First-principles data

Calculations on wolframite-type NiWO₄ with GGA-PBEsol yield a largest single-site spin moment (m_max) of 1.541 μ_B. When it is measured, the ordered moment is 2.25 μB (single crystal, for Ni, single-crystal neutron diffraction).
With r²SCAN, we obtain for Na₃Fe₂F₇ (space group I4/mmm) a largest single-site spin moment (m_max) of 3.650 μ_B.
With GGA-PBEsol, we obtain for Ba2NiCl4I2 (space group I4/mmm) a largest single-site spin moment (m_max) of 1.377 μ_B and a hole effective mass (harmonic mean over directions) of 0.807 m_e.
With r²SCAN, we obtain for KFeF3 (space group P4/mmm) a largest single-site spin moment (m_max) of 3.698 μ_B. In experiments on KFeF3 (perovskite, Pm-3m), the ordered moment is 4.4 μB (for Fe, neutron diffraction).
With PBE+U, we obtain for rutile NiF₂ (+1.2% biaxial strain in the (001) plane) a largest single-site spin moment (m_max) of 1.870 μ_B, an E(ε) − E(0) of 1.255 meV/atom and a mean in-plane normal stress in the tension-positive convention of 1.900 GPa. In experiments on unstrained NiF2 (tetragonal, P42/mnm), the ordered moment is 2 μB (for Ni, 23 K).
Calculations on CdMnTe2 (space group Cm) (-0.75% biaxial strain in the (001) plane) with GGA-PBE yield a largest single-site spin moment (m_max) of 4.651 μ_B, an E(ε) − E(0) of 0.834 meV/atom and a mean in-plane normal stress in the tension-positive convention of -0.493 GPa.
With GGA-PBE, we obtain for tetragonal MoO₂ a largest single-site spin moment (m_max) of 1.146 μ_B.
Calculations on Ba2HfVO6 (space group P4/mmm) with HSE yield a largest single-site spin moment (m_max) of 0.985 μ_B.
Calculations on BeMn2Co5C2 (space group P4/mbm) with GGA-PBE yield a largest single-site spin moment (m_max) of 3.170 μ_B.
Calculations on maricite NaMnPO₄ (-1.5% biaxial strain in the (100) plane) with r2SCAN+rVV10 (remark: not the ground state) yield a largest single-site spin moment (m_max) of 4.202 μ_B.
With GGA-PBE, we obtain for TaReSe₃Te (space group P3m1) (at 6 GPa) (remark: doubtful) a largest single-site spin moment (m_max) of 0.002 μ_B.
Calculations on PbFe₄O₇ (space group C2/c) with PBE+U yield a largest single-site spin moment (m_max) of 4.170 μ_B.
Calculations on LuCoGe₂O₇ (space group Cmme) with PBE+U yield a largest single-site spin moment (m_max) of 1.960 μ_B.
With r²SCAN, we obtain for inverse spinel CuCo₂O₄ (space group Imma) a largest single-site spin moment (m_max) of 2.750 μ_B.
With PW91, we obtain for CoCu3Al5 (space group P2/m) (at 6 GPa) (remark: doubtful) a largest single-site spin moment (m_max) of 0.000 μ_B.
Calculations on Ni₉Tl₅B₄ (space group P6/mmm) with GGA-PBE yield a largest single-site spin moment (m_max) of 0.000 μ_B.